DFT results

With PET-OMAD-S (machine-learned potential), we obtain for hcp cadmium (-1.5% biaxial strain in the (10-10) plane) an average volume per atom of 20.7 Å³ per atom. When unstrained Cd (P63/mmc) is measured, the volume is 21.59 Å³/atom (diffraction).

With PET-OMAD-S (machine-learned potential), we obtain for alpha-lithium oxide (at 4 GPa) an average volume per atom of 7.6 Å³ per atom. In experiments on Li2O (Fm-3m) at ambient pressure, the volume is 8.19 Å³/atom (diffraction).

Calculations on GaBAsSb (No. 160) (+0.8% biaxial strain in the (0001) plane) with MACE-MPA-0 (machine-learned potential) yield an average volume per atom of 21.2 Å³ per atom.

Calculations on In3Lu (No. 221) with PET-OMAD-S (machine-learned potential) yield an average volume per atom of 23.2 Å³ per atom. Measurements on In3Lu (Pm-3m) find a volume of 23.59 Å³/atom (diffraction).

With PBE, we obtain for rock-salt sodium chloride an average volume per atom of 23.1 Å³ per atom. Measurements on it find a volume of 22.43 Å³/atom (diffraction).

With PET-OMat-S (machine-learned potential), we obtain for Al2PSb (P-4m2) (+2% uniaxial strain along [100]) an average volume per atom of 25.4 Å³ per atom.

Calculations on LiNa7O4 (No. 215) with PBEsol yield an average volume per atom of 13.5 Å³ per atom.

With PBE, we obtain for AlTa (No. 221) an average volume per atom of 16.8 Å³ per atom.